First-principles data

DFT (LDA) run on NaBi, (110) film, thickness ≈ 7 Å, indexed as {100} in the underlying cubic cell, Pb substituted for the outermost Na (remark: doubtful) finished: N(E) within ~0.2 eV of E_F = 0.581 states/eV per atom
PBE+U run on orthorhombic barium metatitanate, P atom occupying an O lattice site (P_O) (next to 2 Ti), substitution level 1/18 finished: net spin magnetization integrated over the cell = 1 μ_B, largest local magnetic moment (spin contribution) = 0.582 μ_B
DFT-PBE run on (1 1 0) cubic boron monophosphide surface, 16.1 Å thick layer finished: avg. NN distance r_NN = 1.948 Å, slab thickness d between the centres of the outermost atoms = 14.74 Å, minimum atomic pair distance r_min = 1.895 Å
DFT-PBE run on orthorhombic PbSiGeC [I212121, no. 24] (remark: doubtful: it includes the strain energy of another functional's geometry) finished: mixing energy relative to PbSiGe2 and PbSiC2 in the P-4m2 structure = 114.2 meV atom⁻¹
DFT-PBEsol run on Hg4ZnSe5 [R3m], (11-20) surface, 6.4 Å film finished: ionization potential = 5.35 eV
LAK run on orthorhombic GeSiO4 [Pmmm, no. 47] finished: harmonic average of the effective mass of holes over crystal directions = 1.387 m₀
DFT-PBE run on orthorhombic CuPdSn8 [C222, no. 21] (remark: doubtful: it includes the strain energy of another functional's geometry) finished: E_f = -0.10 eV per atom
optB88-vdW run on (10-10) trigonal ZrTaN2 surface [P-3m1, no. 164], 10.4 Å thick layer (remark: doubtful: it includes the strain energy of another functional's geometry) finished: γ_surf = 1.96 J m-2
DFT (r2SCAN) run on Hf3Zr2N5 [C2/m], O substituting for N (site 2 of 3), 1 in 15 finished: lattice parameter a = 5.569 Å, unit-cell parameter b = 3.212 Å, c lattice constant = 13.32 Å, mean distance between the dopant and its 6 nearest neighbours = 2.357 Å, relative change in volume per atom = 0.122 %
DFT-PBE run on Cd3Hg3SeS2Te3 [Cm] finished: E_f = -0.38 eV per atom
DFT-PBEsol run on (0 1 0) orthorhombic TiIrSi2 surface [Pmc21, no. 26], 4.6 Å thick layer finished: vacuum work function = 4.83 eV
vdW-DF-C09 run on rhombohedral NiSb2Te4 [R-3m, no. 166], sheet, 1 layer thick finished: vacuum work function = 4.25 eV
r2SCAN+D3(BJ) run on ZnI2 [P42/nmc], sheet, 3 layers finished: cleavage energy E_cl = 0.21 J m-2
DFT-PBE run on SnCuO2, Ga atom occupying a Cu lattice site (Ga_Cu) in a sheet, dopant: Ga, 11.1% finished: vacuum work function = 4.72 eV
DFT-PBE run on tetragonal CuIr2S4 [I41/amd, no. 141] (remark: doubtful) finished: N(E) within ~0.4 eV of E_F = 0.508 states/eV per atom
DFT-PBE run on trigonal WMoAl10 [P312, no. 149] finished: bulk modulus = 124 GPa
DFT (r2SCAN) run on rhombohedral tetraindium tritelluride [R-3m, no. 166], As atom occupying an In lattice site (As_In) (next to 6 Te), substitution level 1/16 finished: N(E) within ~0.4 eV of E_F = 0.375 states/eV per atom
DFT (LDA) run on tungsten(IV) sulfide, neutral S-on-W antisite defect (S_W) in a sheet, 36 atoms per supercell finished: electron affinity = 5.10 eV
SevenNet-l3i5+D3(BJ) (machine-learned potential) run on trigonal Cd3S2Se [P3m1, no. 156], neutral vacancy on the Cd sublattice (V_Cd) (next to 3 S and 1 Se), 24-atom supercell, referenced to the pure elements finished: defect formation energy = 3.17 eV
PW91 run on trigonal Ti3Co3Ge2Si [P3, no. 143] finished: N(E) within ~0.4 eV of E_F = 0.746 states/eV per atom
DFT-PBEsol run on rhombohedral lanthanum aluminium oxide finished: modulus of rigidity (Hill average) = 65.35 GPa, polycrystalline Young's modulus (Hill) = 176.5 GPa, C11 = 305.4 GPa, C12 = 179.6 GPa, C13 = 97.09 GPa, C33 = 407.6 GPa; vs measured: C11 337 GPa (Brillouin scattering and ultrasound), C12 151 GPa (Brillouin scattering and ultrasound), C13 93 GPa (Brillouin scattering and ultrasound), C33 411 GPa (Brillouin scattering and ultrasound)
WC run on Sc3Sb2AsSe3Te6, sheet finished: E_f = -0.73 eV per atom
DFT-PBE run on (10-10) wurtzite cadmium monosulfide surface, 14.3 Å thick layer finished: computed bandgap energy = 1.43 eV; vs measured: bulk CdS (P63mc): band gap 2.45 eV (298 K)
DFT-PBE run on TiGe2, (001) film, about 11 Å thick, with Mo for the outermost Ti finished: vacuum work function = 4.46 eV